compound, symmetry, case, method, remark, result, experimental value
rhombohedral ordered Cd0.4Hg0.2Zn0.4S, R3m, -, DFT (PBE), -, lowest zone-centre optic mode frequency (negative when imaginary) 23.13 1/cm, -
ThPt2Si2, Immm, "neutral N interstitial, under -1.2% of biaxial strain in the (100) plane, 25-atom cell", DFT (PBEsol), -, density of states within about 0.4 eV of the Fermi energy 0.462 states/eV per atom, -
orthorhombic HfWVIrO8, Pmmm, -, DFT (PBE), -, density of states within about 0.4 eV of the Fermi energy 0.518 states/eV per atom; spin polarisation of the electronic states near the Fermi level 27.26 %; largest atomic spin magnetic moment 1.264 μ_B, -
wurtzite Si0.5Ge0.5, P6_3mc, "(10-10)-oriented surface, 13.6 Å film, hydrogen-capped", optB88-vdW, -, calculated band gap 0.89 eV, "Si0.5Ge0.5 (alloy, amorphous): optical gap = 1.43 eV (film, hydrogenated a-Si,Ge:H, about 50 at.% Ge, magnetron sputtered, Tauc plot)"
trigonal ScInAlN3, P3m1, "neutral Al monovacancy, 24-atom cell", DFT (PBE), "doubtful: the moment doesn't fit the electron count, so bands are partly filled on this k-mesh", total magnetic moment per cell 1.551 μ_B; largest atomic spin magnetic moment 0.501 μ_B, -
fcc lanthanum metal, Fm-3m, "(001)-oriented surface, 10.3 Å film", r2SCAN meta-GGA, -, mean nearest-neighbour distance 3.640 Å; film thickness measured between the outermost atomic centers 7.618 Å; minimum nearest-neighbour distance 3.640 Å, -
TaNbW12, Cmmm, -, SCAN, doubtful: it includes the strain energy of another functional's geometry, ΔE_mix vs. Fmmm NbW6 and Fmmm TaW6 -0.012 meV atom⁻¹, -
rhombohedral AgAl, R-3m, "(10-11)-oriented surface, 10.2 Å film", PW91, doubtful, density of states within about 0.2 eV of the Fermi energy 0.297 states/eV per atom, -
CoCuSi2, Pmn21, -, DFT (PBE), -, unit-cell parameter a 3.390 Å; cell length b 5.210 Å; cell parameter along the c axis 5.693 Å; ρ 5.902 g/cc; mean nearest-neighbour distance 2.294 Å; minimum nearest-neighbour distance 2.282 Å, -
Sb2Cl3I3, P31m, -, PBE+D3(BJ), -, shear modulus (VRH average) 5.97 GPa; polycrystalline Young's modulus (Hill) 15.14 GPa; stiffness matrix element C11 28.84 GPa; stiffness matrix element C12 9.69 GPa; stiffness matrix element C13 3.20 GPa, -
orthorhombic B5P3As2, Imm2, -, GFN1-xTB (tight binding), -, shear modulus (VRH average) 133.0 GPa; polycrystalline Young's modulus (Hill) 312.3 GPa; VRH Poisson's ratio 0.174; Vickers hardness predicted by an empirical model 20.08 GPa, -
hexagonal gallium monoselenide, P6_3/mmc, "(10-10)-oriented surface, 9.9 Å film", DFT (PBE), -, electron work function 4.83 eV, GaSe (P-6m2): work function = 5.2 eV (ultraviolet photoemission in ultrahigh vacuum)
InI, Cmcm, "(100) surface, 9.5 Å film", DFT (PBEsol), -, calculated E_g (direct) 1.327 eV, -
monoclinic magnesium titanium trioxide, C2/m, "(001)-oriented surface, 5.9 Å film", DFT (PBE), -, valence band maximum below the vacuum level 6.67 eV, -
tetragonal Al3Sn, I4/mmm, "(100)-oriented surface, 10.6 Å film", r2SCAN meta-GGA, doubtful: it includes the strain energy of another functional's geometry, surface energy γ 0.58 J/m^2, -
monoclinic HfSnTeS3, Pm, -, PBE+D3(BJ), -, cell volume per atom 25.0 Å3/atom, -